According to PET-OMat-S (machine-learned potential), the Fe-Co-Pd compound Fe2CoPd (Cmmm, orthorhombic) ((001) in-plane biaxial strain of +1%) has an average volume per atom of 12.8 Å3/atom. According to PBEsol, chalcopyrite zinc tin phosphide ((001) in-plane biaxial strain of -2%) has an average volume per atom of 21.8 Å3/atom. According to PBEsol, the Nb-Co-Pt-Al compound NbCoPtAl (F-43m, cubic) has an average volume per atom of 14.4 Å3/atom. According to PBEsol, L21 SnCuNi2 has an average volume per atom of 12.8 Å3/atom. When it is measured, the volume is 13.05 Å³/atom (diffraction). At the r²SCAN level, wurtzite-stannite MnCu2GeSe4 shows an average volume per atom of 22.3 Å3/atom. At the r²SCAN level, the Cr-Pt-Cd compound CrPt2Cd (P4/mmm, tetragonal) (uniaxial [110] strain of -1.2%) shows an average volume per atom of 15.6 Å3/atom. At the SOGGA level, Sn2Si2CGe3 (Cmm2, orthorhombic) shows an average volume per atom of 20.9 Å3/atom. According to PBEsol, the V-Ru compound V10Ru (C2/m, monoclinic) ((001) in-plane biaxial strain of -2%) has an average volume per atom of 12.8 Å3/atom. At the PBEsol level, IrCoRhAl4 (Amm2) (+2% biaxial strain in the (001) plane) shows an average volume per atom of 14.4 Å3/atom. At the PBEsol level, the Y-Ru-Ni compound Y4RuNi3 (I4/mmm, tetragonal) (ordering with I4/mmm symmetry, 42% of pairs unlike) shows an average volume per atom of 18.6 Å3/atom. According to r²SCAN, Ti2CdI4 (titanium cadmium iodide) (C2/m, monoclinic) ((001) in-plane biaxial strain of +0.8%) has an average volume per atom of 36.1 Å3/atom. At the r²SCAN level, LiIn5S4Se4 (P-42m) (+1% uniaxial strain along [110]) shows an average volume per atom of 27.0 Å3/atom.